DFT results

PBEsol predicts that C6NbTa3W2 in P-62m, No. 189 has a volume of 10.9 Å³ per atom. LDA gives GaInSc2Zr2 in P-6m2, No. 187 a volume of 20.1 Å³ per atom. rev-vdW-DF2 gives Br4CoNi in C2/m, No. 12 a volume of 23.3 Å³ per atom. r²SCAN+D3(BJ) gives As2S2Te in I41md a volume of 27.6 Å³ per atom. SevenNet-0+D3(BJ) (machine-learned potential) predicts that ordered GaTe0.5Se0.5 in R3m, No. 160 has a volume of 27.1 Å³ per atom. SCAN predicts that Ga3Ir in P4_2/mnm, No. 136 has a volume of 17.1 Å³ per atom. When BiOI (P4/nmm) is measured, the volume is 24.34 Å³/atom (295 K, diffraction). PET-MAD-S 1.6+D3(BJ) (machine-learned potential) gives tetragonal BiOI in P4/nmm a volume of 24.1 Å³ per atom. LDA predicts that In2O7SiSn in Cm, No. 8 has a volume of 12.9 Å³ per atom. WC predicts that CuNi in P4/nmm, No. 129 has a volume of 10.8 Å³ per atom. PBE gives Y2Ga2AlInN6 in P1 a volume of 14.1 Å³ per atom. Measurements on MoPt2 (Immm) find a volume of 15.06 Å³/atom (diffraction). EAM (force field) gives MoPt2 in Immm, No. 71 a volume of 15.4 Å³ per atom. Experiment gives Ti2O3 (R-3c) a volume of 10.44 Å³/atom (diffraction). PET-OMAD-S (machine-learned potential) predicts that Th2S3-type dititanium trioxide has a volume of 8.8 Å³ per atom. PET-OMat-S (machine-learned potential) gives Hf3N6TiZr2 in P2/m, No. 10 a volume of 11.5 Å³ per atom. PBEsol+D3(BJ) gives HgSSeZn in R3m, No. 160 a volume of 23.1 Å³ per atom. r²SCAN+rVV10 predicts that Br4CrCu in P2/m, No. 10 has a volume of 24.2 Å³ per atom. GFN1-xTB (tight binding) gives AlIn2Ga2P3As2 in Cm a volume of 23.4 Å³ per atom. MS2 gives ordered SrSe0.5S0.5 in P4/mmm, No. 123 a volume of 29.1 Å³ per atom. PBE predicts that BiCr2O6Sb in R3, No. 146 has a volume of 12.8 Å³ per atom. PBEsol predicts that SiGe7 in P-43m has a volume of 22.6 Å³ per atom. SevenNet-0 (machine-learned potential) predicts that BaNb6O12Sr in R3m, No. 160 has a volume of 12.7 Å³ per atom. LDA predicts that ordered Zn0.25Cd0.75Te in P-43m, No. 215 has a volume of 31.9 Å³ per atom. PET-OMAD-S (machine-learned potential) gives AgAu in R-3m, No. 166 a volume of 16.7 Å³ per atom. MACE-MPA-0 (machine-learned potential) predicts that FeSi-type RuSi in P213 has a volume of 13.2 Å³ per atom. PBE gives CuGe2PdSi2 in R3m, No. 160 a volume of 16.9 Å³ per atom.